DFT results

| Crystal | Symmetry | Case | Functional | Result | experiment |
|---|---|---|---|---|---|
| Fe1 S2 Ti1 | P$\bar{3}$m1 | - | GGA-PBE | cell length a 3.352 Å; lattice parameter c 5.970 Å; density ρ 4.796 g/cc; mean distance to the closest neighbouring atom 2.433 Å; mean separation ⟨d⟩ between titanium and its 6 closest neighbors 2.467 Å | - |
| Pb2ZrTiO6 | P4mm | N substituting for O (next to 1 Ti and 1 Zr), 8.33% N | GGA-PBEsol | cell length a 3.933 Å; lattice parameter c 8.753 Å; average nearest-neighbor distance at the 2-coordinate dopant site 2.179 Å; ΔV$_{atom}$/V$_{atom}$ 0.899 % | - |
| Sb1 Sc1 Se2 Te1 | R3m | Br$_\text{Se}$ (6-fold site), 1 of 14 replaced | PBE+D3(BJ) | cell length a 3.984 Å; lattice parameter c 28.73 Å; average nearest-neighbor distance at the 6-coordinate dopant site 3.065 Å; ΔV$_{atom}$/V$_{atom}$ 0.358 % | - |
| wurtzite SiC | - | N$_\text{C}$, 1 of 24 replaced | r²SCAN | cell length a 3.067 Å; lattice parameter c 5.044 Å; average nearest-neighbor distance at the 4-coordinate dopant site 1.907 Å; ΔV$_{atom}$/V$_{atom}$ -0.518 % | - |
| Al1 Ga1 N6 Sr6 | P$\bar{6}$ | C$_\text{N}$ (next to 1 Ga), 1 of 12 replaced | r²SCAN | cell length a 7.587 Å; lattice parameter c 5.415 Å; mean shortest interatomic distance from the doping site 1.953 Å; ΔV$_{atom}$/V$_{atom}$ 1.090 % | - |
| As2 Pd1 | I4/mmm | - | PBE+D3(BJ) | cell length a 2.989 Å; lattice parameter c 11.41 Å | - |
| Ag9Au5 | P3m1 | Hg substituting for Au (site 4 of 5), 20% Hg | GGA-PBEsol | cell length a 2.893 Å; average nearest-neighbor distance at the 12-coordinate dopant site 2.979 Å; ΔV$_{atom}$/V$_{atom}$ 1.809 % | - |
| Ca1 Cl3 Cs1 | Cmmm | Y$_\text{Ca}$, (110) biaxial strain ε$_{∥}$ = -1.5% (ordered-cell indexing), 25% Y | GGA-PBE | cell length a 7.613 Å; b 7.833 Å; lattice parameter c 5.383 Å; average nearest-neighbor distance at the 6-coordinate dopant site 2.708 Å; ΔV$_{atom}$/V$_{atom}$ 0.183 % | - |
| C2 Hf1 N2 Ti3 | Pmm2 | - | GGA-PBEsol | cell length a 3.074 Å; b 4.318 Å; lattice parameter c 6.158 Å | - |
| Mo2 Ta1 | Fmmm | - | GGA-PBEsol | cell length a 3.172 Å; b 4.543 Å; lattice parameter c 13.34 Å; density ρ 12.88 g/cc; mean distance to the closest neighbouring atom 2.702 Å; shortest interatomic distance d$_{min}$ 2.673 Å | - |
| C2 Si1 W1 | R3m | - | GGA-PBEsol | cell length a 3.089 Å; lattice parameter c 16.74 Å; density ρ 8.494 g/cc; mean distance to the closest neighbouring atom 1.928 Å; shortest interatomic distance d$_{min}$ 1.869 Å | - |
| 2H-MoSSe | P63mc | I substituting for Se, under +1.5% of biaxial strain in the (0001) plane, 25% I | PBE+D3(BJ) | cell length a 3.260 Å; lattice parameter c 12.58 Å; average nearest-neighbor distance at the 3-coordinate dopant site 2.834 Å; ΔV$_{atom}$/V$_{atom}$ 2.219 % | - |
| As1 Ga1 P2 | Cm | - | PBE+D3(BJ) | cell length a 13.88 Å; b 3.734 Å; lattice parameter c 8.847 Å; density ρ 4.507 g/cc; mean distance to the closest neighbouring atom 2.359 Å; lattice parameter β (conventional cell) 95.21 degrees | - |
| W | - | Nb$_\text{W}$, 1 of 32 replaced | GGA-PBE | cell length a 3.187 Å; average nearest-neighbor distance at the 8-coordinate dopant site 2.773 Å; ΔV$_{atom}$/V$_{atom}$ 0.322 % | - |
| In2 S1 Se1 | Cm | - | PBE+D3(BJ) | cell length a 16.55 Å; b 3.961 Å; lattice parameter c 13.71 Å; density ρ 5.084 g/cc; mean distance to the closest neighbouring atom 2.582 Å; lattice parameter β (conventional cell) 97.92 degrees | - |
| Ge1 Si1 | R3m | Ga$_\text{Si}$ (site 1 of 5), 20% Ga substitution | GGA-PBEsol | cell length a 3.930 Å; lattice parameter c 48.47 Å; average nearest-neighbor distance at the 4-coordinate dopant site 2.427 Å; ΔV$_{atom}$/V$_{atom}$ 1.598 % | - |
| C11b FeAl$_{2}$ | - | - | GGA-PBEsol | cell length a 2.984 Å; lattice parameter c 8.465 Å; density ρ 4.837 g/cc; mean distance to the closest neighbouring atom 2.477 Å; shortest interatomic distance d$_{min}$ 2.477 Å | a = 3.031, c = 8.496 Å (powder XRD) |
| Mo4 S7 Se1 | Cm | - | r2SCAN+D3(BJ) | cell length a 25.46 Å; b 3.185 Å; lattice parameter c 5.514 Å; lattice parameter β (conventional cell) 102.5 degrees | - |
| Mo3 Se8 W1 | Pmm2 | - | PBE+D3(BJ) | cell length a 3.279 Å; b 12.74 Å; lattice parameter c 5.680 Å | - |
| YNbB4 | Pmmm | - | GGA-PBEsol | cell length a 3.151 Å; b 3.526 Å; lattice parameter c 5.520 Å | - |
| Cu1 O1 | P4$_{2}$/mmc | - | GGA-PBEsol | cell length a 2.898 Å; lattice parameter c 5.101 Å | - |
| rhombohedral Sb | R$\bar{3}$m | Pb$_\text{Sb}$, -1% equibiaxial strain parallel to (0001), Pb doping level 3.12% | GGA-PBEsol | cell length a 4.281 Å; lattice parameter c 11.22 Å; average nearest-neighbor distance at the 6-coordinate dopant site 3.134 Å; ΔV$_{atom}$/V$_{atom}$ 0.506 % | - |
| Zr3WRu2Si3 | Amm2 | - | GGA-PBE | cell length a 3.537 Å; b 11.88 Å; lattice parameter c 6.966 Å; density ρ 8.438 g/cc; mean distance to the closest neighbouring atom 2.589 Å; mean separation ⟨d⟩ between ruthenium and its 12 closest neighbors 2.851 Å | - |
| SrMg2N2 | P-3m1 | Sb substituting for Mg, 5.56% Sb | GGA-PBE | cell length a 3.662 Å; lattice parameter c 6.449 Å; average nearest-neighbor distance at the 4-coordinate dopant site 2.288 Å; ΔV$_{atom}$/V$_{atom}$ 2.075 % | - |